Simulation summary

trigonal InAl5As3P3 (P3m1) by HSE06 → lattice parameter a 3.986 Å, unit-cell parameter c 19.59 Å, ρ_calc 3.496 g cm⁻³, mean nearest-neighbor separation 2.411 Å, shortest P–X distance (X in the first shell) 2.370 Å, d_max from P to its first coordination shell 2.417 Å
hexagonal CsScS2 (P63/mmc), under an applied pressure of 1 GPa by HSE06 → lattice parameter a 3.852 Å, unit-cell parameter c 15.75 Å, ρ_calc 3.972 g cm⁻³, mean nearest-neighbor separation 2.809 Å, shortest Cs–X distance (X in the first shell) 3.391 Å, d_max from Cs to its first coordination shell 3.391 Å
triclinic ordered InAs0.4P0.4Sb0.2 (P1), P1 ordering, 67% unlike pairs by HSE06 → lattice parameter a 6.109 Å, cell length b 7.470 Å, unit-cell parameter c 7.475 Å, ρ_calc 5.303 g cm⁻³, mean nearest-neighbor separation 2.603 Å
trigonal K2AlF6 (P-3m1), under an applied pressure of 20 GPa by r2SCAN → lattice parameter a 5.200 Å, unit-cell parameter c 4.035 Å, ρ_calc 3.852 g cm⁻³, mean nearest-neighbor separation 1.922 Å, shortest F–X distance (X in the first shell) 1.761 Å, d_max from F to its first coordination shell 1.761 Å
monoclinic MgVF6 (C2/m), (100) biaxial strain, ε = +1% by r2SCAN → lattice parameter a 17.14 Å, cell length b 5.501 Å, unit-cell parameter c 7.573 Å, ρ_calc 2.936 g cm⁻³, mean nearest-neighbor separation 1.825 Å, shortest F–X distance (X in the first shell) 1.758 Å
tetragonal SnPb4S2Te3 (I4mm), (001) biaxial strain, ε = -1.6% by HSE06 → lattice parameter a 4.385 Å, unit-cell parameter c 31.76 Å, ρ_calc 7.582 g cm⁻³, mean nearest-neighbor separation 2.956 Å, shortest Te–X distance (X in the first shell) 3.079 Å, d_max from Te to its first coordination shell 3.684 Å
rhombohedral CdHg3Zn3Te7 (R3m), (0001) biaxial strain, ε = -2.4% by r2SCAN → lattice parameter a 4.394 Å, unit-cell parameter c 78.99 Å, ρ_calc 6.803 g cm⁻³, mean nearest-neighbor separation 2.710 Å, shortest Cd–X distance (X in the first shell) 2.783 Å, d_max from Cd to its first coordination shell 2.808 Å
PbO2 (Fm-3m), at 4.5 GPa by r2SCAN → lattice parameter a 5.284 Å, ρ_calc 10.77 g cm⁻³, mean nearest-neighbor separation 2.288 Å, shortest O–X distance (X in the first shell) 2.288 Å, d_max from O to its first coordination shell 2.288 Å, relative volume change -2.556 %; vs experiment: PbO2 (fluorite, Fm-3m) at ambient pressure: a = 5.349 Å; PbO2 (plattnerite, P42/mnm) at ambient pressure: density 9.375 g/cm³ (given as specific gravity)
palmierite-type strontium orthovanadate, (0001) biaxial strain, ε = +1.5% by HSE06 → lattice parameter a 5.727 Å, unit-cell parameter c 19.87 Å, ρ_calc 4.348 g cm⁻³, mean nearest-neighbor separation 1.878 Å, shortest Sr–X distance (X in the first shell) 2.407 Å, d_max from Sr to its first coordination shell 2.934 Å; vs experiment: unstrained Sr3V2O8 (trigonal R-3m): a = 5.622, c = 20.115 Å (300 K, powder XRD)
Hf3ZrS5Te3 (P3m1) by rev-vdW-DF2 → lattice parameter a 3.726 Å, unit-cell parameter c 24.88 Å, ρ_calc 6.492 g cm⁻³, mean nearest-neighbor separation 2.633 Å
rhombohedral Bi3SbTe6 (R-3m), under an applied pressure of 2 GPa by r²SCAN+rVV10 → lattice parameter a 4.319 Å, unit-cell parameter c 121.6 Å, ρ_calc 7.681 g cm⁻³, mean nearest-neighbor separation 3.061 Å, shortest Bi–X distance (X in the first shell) 3.040 Å, d_max from Bi to its first coordination shell 3.220 Å
rhombohedral La4Ti3O12 (R-3), (0001) biaxial strain, ε = -0.8% by r2SCAN → lattice parameter a 5.521 Å, unit-cell parameter c 26.37 Å, ρ_calc 6.378 g cm⁻³, mean nearest-neighbor separation 2.017 Å, shortest Ti–X distance (X in the first shell) 1.865 Å, d_max from Ti to its first coordination shell 2.085 Å; vs experiment: unstrained La4Ti3O12 (12R, R-3): a = 5.551, c = 26.178 Å